ThCr2Si2-type LaCo2P2 was studied in LDA, where its magnetic moment equals 0.18 μB/atom. As measured, LaCo2P2 (I4/mmm) has a net moment of 0.184 μB/atom (at 2 K, from Arrott plots of the magnetisation, on a single crystal). Mn1 Nb1 O6 V1 (space group P1) was studied in PBEsol, where its magnetic moment equals 0.56 μB/atom. Within r2SCAN, Cu2 Eu3 Mg2 P4 (space group P-3m1) is found to have a magnetic moment of 1.91 μB/atom. Within LDA, Rb4IrO4 (space group C2/m) is found to have a magnetic moment of 0.33 μB/atom. Within HSE06, Fe2 Mn1 Pt3 (space group C2/m) (remark: not the ground state) is found to have a magnetic moment of 2.03 μB/atom. As1 Bi1 Fe4 (space group Imma) was studied in PBEsol+SOC, where its magnetic moment equals 1.67 μB/atom. Mn2 Sn1 Te4 (space group Cmmm) was studied in LDA (remark: not the ground state), where its magnetic moment equals 0.00 μB/atom. Within WC, Ni1 Pd5 V2 (space group I4/mmm) is found to have a magnetic moment of 0.30 μB/atom.